Relaxed structures from a DFT study of 3C-SiC (F-43m) with Pb on 3.12% of the C sites (1.5×10²¹ cm⁻³); periodic array of neutral dopants, at the undoped r2SCAN lattice

They can include metastable forms, forms that only their symmetry keeps from distorting, and reference structures, such as a clean host or a free molecule. Many lattices were held, and may come from another functional.

A doped cell (31 C, 1 Pb and 32 Si atoms), relaxed in r2SCAN on the undoped crystal's lattice:
64
Lattice="8.7134 0 0 0 8.7134 0 0 0 8.7134" pbc="T T T"
Si 4.371 0.003 0.006
Si 2.186 2.187 0.007
Si 6.502 2.212 0.003
Si 4.396 4.318 0.003
Si 8.712 4.343 0.007
Si 6.527 6.528 0.006
Si 8.478 0.236 0.239
Si 2.421 6.293 0.242
C 5.447 1.095 1.099
C 3.278 3.264 1.098
C 7.62 3.267 1.099
C 5.451 5.436 1.098
C 1.095 1.162 1.166
C 1.09 5.368 1.167
C 3.346 7.625 1.167
C 7.552 7.62 1.166
Si 2.186 0.003 2.191
Si 0.002 2.212 2.216
Si 4.361 2.178 2.182
Si 2.182 4.318 2.217
Si 6.536 4.353 2.182
Si 4.396 6.532 2.217
Si 8.712 6.528 2.191
Si 6.502 8.712 2.216
C 3.278 1.095 3.267
C 7.62 1.095 3.271
C 1.092 3.265 3.27
C 5.449 3.265 3.269
C 3.278 5.436 3.271
C 7.62 5.436 3.267
C 1.092 7.622 3.269
C 5.449 7.622 3.269
Si 4.396 -0.001 4.322
Si 8.712 0.002 4.347
Si 2.183 2.213 4.322
Si 0.002 4.318 4.322
Si 2.186 6.528 4.347
Si 6.502 6.531 4.322
Si 6.537 2.178 4.357
Si 4.362 4.353 4.356
C 5.451 1.095 5.44
C 1.09 1.162 5.372
C 3.278 3.267 5.44
C 7.62 3.263 5.44
C 1.095 5.369 5.372
C 5.447 5.436 5.44
C 3.346 7.62 5.372
C 7.553 7.624 5.372
Si 2.419 0.236 6.299
Si 8.478 6.295 6.298
Si 6.527 0.002 6.532
Si 4.396 2.212 6.535
Si 8.712 2.187 6.532
Si 2.186 4.343 6.532
Si 6.502 4.318 6.535
Si 4.371 6.528 6.532
C 3.346 1.162 7.628
C 7.552 1.162 7.623
C 1.092 3.265 7.626
C 5.449 3.265 7.626
C 3.346 5.368 7.623
C 7.552 5.368 7.628
Pb 1.094 7.62 7.627
C 5.449 7.622 7.626
